- alpha-elemental tin(1 1 0) surface [Fd-3m, no. 227], hydrogen-terminated film, 11.5 Å thick: DFT (LDA) conduction band minimum below the vacuum level 3.85 eV
- SnSiGe2(1 0 0) surface [C2/m, no. 12], hydrogen-terminated film, 20.5 Å thick: SCAN conduction band minimum below the vacuum level 4.24 eV
- Bi2O2Te (bismuth oxytelluride) [I4/mmm, no. 139], (1 0 1) surface, slab thickness = 7.7 Å: DFT-PBE conduction band minimum below the vacuum level 3.25 eV
- In3PAs2(0 1 0) surface [Imm2, no. 44], slab thickness = 19.0 Å: DFT-PBEsol conduction band minimum below the vacuum level 4.30 eV
- W2MoS6, sheet: DFT (r2SCAN) conduction band minimum below the vacuum level 4.16 eV
- BiSbTe3 [R3m, no. 160], two-dimensional structure, layer number N = 1: hybrid DFT (HSE06) (remark: doubtful) conduction band minimum below the vacuum level 4.24 eV
- ZrTiO4 [P21/m], (010) surface, 7.2 Å film: WC conduction band minimum below the vacuum level 3.72 eV
- Sn2GeSeTe2(11-20) surface [P3m1, no. 156], slab thickness = 6.5 Å: DFT-PBE conduction band minimum below the vacuum level 4.15 eV
- beta-Y2Si2O7 [C2/m], (110) surface, 16.1 Å film: HSE06@PBE conduction band minimum below the vacuum level 1.70 eV
- YScN2(1 0 0) surface [P4/nmm, no. 129], slab thickness = 8.4 Å: hybrid DFT (HSE06) conduction band minimum below the vacuum level 2.46 eV
- MgO (magnesium monoxide), (1 1 0) surface, slab thickness = 9.0 Å: DFT-PBE conduction band minimum below the vacuum level 2.66 eV [observed: MgO (Fm-3m): electron affinity = 1 eV]
- alpha-GeTe [R3m], (11-20) surface, 8.3 Å film: DFT-PBEsol conduction band minimum below the vacuum level 4.09 eV [observed: GeTe (R3m): electron affinity = 4.2 eV (2e+20 carriers per cm³, from Al-Al2O3-GeTe junction, tunnelling)]
- WSSe [R3m, no. 160], two-dimensional structure, layer number N = 1: DFT-PBE (remark: doubtful) conduction band minimum below the vacuum level 3.94 eV
- Al5GaSb6(0 1 0) surface [Cm, no. 8], slab thickness = 13.2 Å: DFT (r2SCAN) conduction band minimum below the vacuum level 4.05 eV
- AlAs, (110) film, about 14 Å thick, with P for the outermost As: hybrid DFT (HSE06) conduction band minimum below the vacuum level 4.31 eV
- Ge4SeS3, two-dimensional structure: MS2 conduction band minimum below the vacuum level 3.33 eV
- BiTeI [P3m1], sheet, 3 layers: r²SCAN+rVV10 (remark: doubtful) conduction band minimum below the vacuum level 3.92 eV
- MnI2 (manganese diiodide) [P-3m1, no. 164], two-dimensional structure, layer number N = 1: DFT (LDA) (remark: not the ground state) conduction band minimum below the vacuum level 4.75 eV
- In2GaAlAs3P(0 1 0) surface [Cm, no. 8], slab thickness = 8.2 Å: PBE0@PBE conduction band minimum below the vacuum level 3.42 eV
- SrZrO3 (strontium zirconium oxide) [Pnma, no. 62], (0 0 1) surface, slab thickness = 11.7 Å: DFT-PBE conduction band minimum below the vacuum level 1.95 eV
- α-quartz germanium oxide(0001) surface [P3_221, no. 154], slab thickness = 7.7 Å: optB88-vdW conduction band minimum below the vacuum level 5.93 eV
- GeS2 (germanium disulphide) [P4_2/nmc, no. 137], two-dimensional structure, layer number N = 1: DFT (LDA) conduction band minimum below the vacuum level 3.84 eV
- Cs2TeI6 [Fm-3m], (111) surface, 20.1 Å film: SCAN conduction band minimum below the vacuum level 4.32 eV
- SrCeO3 (strontium cerium oxide) [P3m1, no. 156], (11-20) surface, slab thickness = 5.7 Å: DFT-PBEsol conduction band minimum below the vacuum level 2.33 eV
- SnGeO4(0 1 0) surface [Pmn2_1, no. 31], slab thickness = 9.3 Å: DFT (r2SCAN) conduction band minimum below the vacuum level 6.58 eV
- Mo3TeSe5, two-dimensional structure: HSE06@PBE (remark: doubtful) conduction band minimum below the vacuum level 3.59 eV
- Hf4Se3S5, sheet: DFT-PBE conduction band minimum below the vacuum level 5.14 eV
- wurtzite cadmium(II) sulfide(10-10) surface, slab thickness = 14.3 Å: DFT-PBE conduction band minimum below the vacuum level 4.48 eV [observed: CdS (P63mc): electron affinity = 4.5 eV]
- tetragonal tin(II) oxide, two-dimensional structure, 3 monolayers: r²SCAN+rVV10 conduction band minimum below the vacuum level 3.87 eV [observed: SnO (P4/nmm): electron affinity = 3.8 eV (printed film about 4 nm thick, UPS)]
- ZrTi2SnS8 [Pm, no. 6], two-dimensional structure, 2 monolayers: DFT (LDA) conduction band minimum below the vacuum level 6.11 eV
- beta-gallia(1 0 0) surface, slab thickness = 11.8 Å: PBE+D3(BJ) conduction band minimum below the vacuum level 4.54 eV [observed: electron affinity = 4 eV (single crystal, (100) face, photoemission spectroscopy)]
- alpha-quartz beryllium difluoride(0001) surface, slab thickness = 5.3 Å: DFT (r2SCAN) conduction band minimum below the vacuum level 1.85 eV